DFT results

double perovskite Sr2AlTaO6 in Fm-3m, temperature: 300, grain: 20 / Boltzmann equation in r2SCAN / κl,avg (300 K, phonon BTE, r2SCAN) 9.05 W/(m K) / smallest principal value of the lattice thermal conductivity tensor at 300 K from the Boltzmann transport equation with r²SCAN 9.05 W/(m K) / κph anisotropy ratio (max/min, 300 K, r2SCAN-BTE) 1.00 / average phonon linewidth-to-frequency ratio at 300 K from the Boltzmann transport equation with r2SCAN 1.9 % / relative coherence contribution to the lattice thermal conductivity at 300 K (BTE, r2SCAN) 8 % / r2SCAN κph at 300 K for a crystallite size of 20 nm 5.8 W/(m K)
DyPd2Ga3 in P6/mmm / r²SCAN (remark: 4f moments left out) / magnetization M 0.0 Bohr magnetons per atom
LaCoO3 in R-3c / r²SCAN / volume per atom 11 A^3/atom [experimental value: LaCoO3 (Pm-3m): volume = 11.15 Å³/atom (diffraction)]
KCl2F in R3m / r2SCAN+rVV10 / volume per atom 27 A^3/atom